How well do first-principles methods describe monoclinic NaHO?

Volume
- calculated, SevenNet-0+D3(BJ) (machine-learned potential): 10.07 Å³/atom
- calculated, DFT-LDA: 9.492 Å³/atom
- calculated, PET-OMAD-S (machine-learned potential): 10.36 Å³/atom
- calculated, DFT (PBE): 11.23 Å³/atom
- calculated, PBE+D3(BJ): 10.19 Å³/atom
- calculated, AM05: 10.88 Å³/atom
- calculated, SevenNet-0 (machine-learned potential): 11.27 Å³/atom
- calculated, PET-OMat-S (machine-learned potential): 11.25 Å³/atom
- calculated, HSE06 hybrid DFT: 11.03 Å³/atom
- calculated, r2SCAN meta-GGA: 10.31 Å³/atom
- calculated, DFT (PBEsol): 10.41 Å³/atom
- calculated, r2SCAN+D4: 10.17 Å³/atom
- calculated, PET-MAD-S 1.6 (machine-learned potential): 10.14 Å³/atom
- expt.: 10.98 Å³/atom (diffraction)